## monoclinic Zn2SO (Pm)
r2SCAN results
volume: 15.3 Å³ per atom

## cubic Ra2YPO6 (Fm-3m)
LDA results
remark: doubtful
hole mass (harmonic mean over directions): 2.248 m_e

## rhombohedral SrGeTe2 (R-3m)
PET-MAD-S 1.6 (machine-learned potential) results
elastic constant C44: 38.04 GPa
Poisson's ratio (Hill average): 0.246
longitudinal speed of sound in a polycrystal: 3.804 km/s
transverse speed of sound in a polycrystal: 2.208 km/s
elastic Debye temperature: 229.0 K

## hexagonal NaIF2 (P6_3/mmc)
PET-MAD-S 1.6 (machine-learned potential) results
remark: without LO-TO splitting
highest zone-center phonon: 471 cm⁻¹

## trigonal Al3N2P (P3m1)
PBEsol results
lowest optical phonon at the zone centre (negative if imaginary): 66.48 cm⁻¹

## YPd2Al (P63/mmc)
PET-OMat-S (machine-learned potential) results
formation energy: -0.95 eV per atom

## Zr2N2Se (P63/mmc)
PBEsol results
remark: without LO-TO splitting
highest zone-center phonon: 629 cm⁻¹

## tetragonal TaNbZnNi (P4mm)
r2SCAN results
density: 11.02 g/cm³
mean distance to the nearest neighbour: 2.606 Å
lattice constant a: 2.800 Å
lattice constant c: 7.647 Å
mean distance from the Zn site to its 9 nearest neighbours: 2.664 Å

## monoclinic YSc2In3S6 (C2/m)
HSE06 results
volume: 23.8 Å³ per atom

## monoclinic ZrTiTe4 (P2/m)
LDA+SOC results
remark: doubtful
density of states within about 0.2 eV of the Fermi level: 0.429 states/eV per atom

## hexagonal BaCa3Se4 (P6_3/mmc)
r2SCAN results
electron effective mass: 0.54 electron masses

## Sr2PbSe3 (P-3m1)
MACE-MPA-0 (machine-learned potential) results
formation energy: -1.57 eV per atom

## orthorhombic ruthenium diboride
rev-vdW-DF2 results
volume: 9.0 Å³ per atom
measured: volume 8.97 Å³/atom (diffraction)

## tetragonal LiSrP (P4/nmm)
HSE06 results
volume: 21.6 Å³ per atom

## IrRhIn2 (P4/mmm)
SevenNet-0 (machine-learned potential) results
volume: 17.2 Å³ per atom

## cubic YPdAs (F-43m)
r2SCAN results
hole mass (harmonic mean over directions): 0.113 m_e

## epsilon-Cu3Sn (Pmmn), +1.6% biaxial strain in the (001) plane
r2SCAN results
density of states within about 0.2 eV of the Fermi level: 0.247 states/eV per atom
energy relative to the unstrained cell: 3.236 meV/atom
mean in-plane stress, positive in tension: 2.099 GPa

## Hf2CuSn (P4/mmm)
LAK results
formation energy: -0.08 eV per atom

## CsHgInCl6 (P312)
PBEsol results
volume: 33.6 Å³ per atom

## monoclinic GaAlS3 (Cc), [001] axis strained uniaxially by +0.5%
PBEsol results
energy relative to the unstrained cell: 0.132 meV/atom
uniaxial stress, positive in tension: 0.397 GPa

## AuBiOS (Cmme)
MACE-MPA-0 (machine-learned potential) results
formation energy: -0.68 eV per atom

## NbPtSi2 (P4/nmm)
HSE06 results
density of states within about 0.2 eV of the Fermi level: 0.400 states/eV per atom
shear modulus (Hill average): 111.3 GPa
Young's modulus (Hill average): 279.3 GPa
elastic constant C11: 332.3 GPa
elastic constant C12: 179.2 GPa
elastic constant C13: 106.3 GPa

## monoclinic Zn2HgSe2Te (Cm)
SOGGA results
formation energy: -0.36 eV per atom

## trigonal In2GaN2As (P3m1)
PBEsol results
shear modulus (Hill average): 31.71 GPa
Young's modulus (Hill average): 85.95 GPa
elastic constant C11: 144.4 GPa
elastic constant C12: 76.13 GPa
elastic constant C13: 68.26 GPa
elastic constant C33: 180.6 GPa

## monoclinic SrOCl (C2/m), fixed CaOCl cell
r²SCAN+D3(BJ) results
remark: without LO-TO splitting
highest zone-center phonon: 912 cm⁻¹

## tetragonal YSc2InN4 (P4/mmm)
PBEsol results
shear modulus (Hill average): 130.0 GPa
Young's modulus (Hill average): 317.2 GPa
elastic constant C11: 353.1 GPa
elastic constant C12: 106.1 GPa
elastic constant C13: 108.0 GPa

## monoclinic FrAgCu2TeSe (C2/m), 2:2 superlattice
PET-MAD-S 1.6+D3(BJ) (machine-learned potential) results
remark: doubtful: it relaxed to a cell whose proportions differ from the given one's by over 8%
volume: 32.8 Å³ per atom

## monoclinic Mg4ZnHgO6 (C2/m)
PBEsol results
static dielectric constant: 23.7

## rhombohedral WTe2 (tungsten telluride) (R3m)
HSE06 results
computed band gap: 1.39 eV
measured: WTe2 (6-layer polytype, Pmn21): band gap 0.03 eV (film, doped, 2 layers, 10 K, ARPES)

## TaNO (C2/m), -4.5% uniaxial strain along [001]
WC results
computed smallest direct gap: 2.246 eV
measured: unstrained TaNO (C2/m): smallest direct gap 2.59 eV (powder, optical)

## KLa2NbO6 (C2/m), +2% biaxial strain in the (001) plane
HSE06 results
remark: without LO-TO splitting
highest zone-center phonon: 806 cm⁻¹

## cubic RhAsSe (P2_13), under biaxial strain of -0.75% in the (111) plane
r2SCAN results
volume: 17.6 Å³ per atom